First-principles data

At the BEEF-vdW level, Pt2Se3 (R-3m) (biaxially strained by -1% in the (0001) plane) shows a volume per atom of 22 A^3/atom.
In experiments on unstrained Ba3SnO (Pm-3m), the volume is 32.34 Å³/atom (diffraction). At the SCAN+rVV10 level, antiperovskite Ba3SnO (Pm-3m) (+3% biaxial strain in the (001) plane) shows a volume per atom of 33 A^3/atom.
At the PBEsol level, ordered In0.5Al0.5P0.25Sb0.75 (P-4m2) shows a formation energy per atom of -0.1 eV/atom.
According to PBEsol, USiS (P4/nmm) (biaxially strained by +2.4% in the (001) plane) has a net magnetization of 0.6 μ_B/atom.
At the SCAN level, face-centered tetragonal In shows a near-Fermi-level density of states (DOS, window half-width ≈ 0.2 eV) of 0.391 states/eV per atom and an average Fermi velocity of 16.55 10⁵ m/s.
At the r2SCAN+rVV10 level, MnGeSe4 (P2/m) (spins alternating (100) planes) shows a near-Fermi-level density of states (DOS, window half-width ≈ 0.4 eV) of 0.289 states/eV per atom and a maximum local spin moment of 3.166 μ_B.
According to r2SCAN+rVV10, InFeI3 (C2/m) (remark: doubtful) has a conduction-band effective mass of 4.20 m_e.
At the r2SCAN level, OsO3 (P6/mmm) shows a near-Fermi-level density of states (DOS, window half-width ≈ 0.2 eV) of 0.454 states/eV per atom and an average Fermi velocity of 6.168 10⁵ m/s.